Simulation summary

- tetragonal Ni₂AsBr (space group P-4m2), under uniaxial strain of +1.2% in the [100] direction: PBEsol theoretical bandgap 0.00 eV
- GaVC2 (space group P3m1): PBEsol theoretical bandgap 0.00 eV
- 3R-AgInO$_{2}$, under biaxial strain of +1% in the (0001) plane: HSE06@PBE theoretical bandgap 1.53 eV; vs lab value: unstrained AgInO2 (α, delafossite, R-3m): band gap = 1.92 eV
- cubic CsCdCl3 (space group Pm-3m), +1% biaxial strain in the (001) plane: PBEsol theoretical bandgap 1.62 eV; vs lab value: unstrained CsCdCl3 (P63/mmc): optical gap = 4.75 eV (optical absorption)
- CoNiSi$_{4}$ (space group R-3m, No. 166), -2.4% strain along [0001], no Poisson relaxation: PBE theoretical bandgap 0.00 eV
- FeNi$_{3}$B$_{2}$ (space group Fmm2, No. 42), +2% [010] uniaxial strain: PBEsol (remark: not the ground state) theoretical bandgap 0.00 eV
- NaVS$_{2}$ (space group C2/m, No. 12), under biaxial strain of +4.5% in the (001) plane: r2SCAN (remark: doubtful: the cells may be in different spin or electronic states, so their differences needn't come from the stated change) theoretical bandgap 0.00 eV
- Hf$_{4}$WC$_{5}$ (space group R-3m, No. 166), under biaxial strain of -1% in the (0001) plane: PBEsol theoretical bandgap 0.00 eV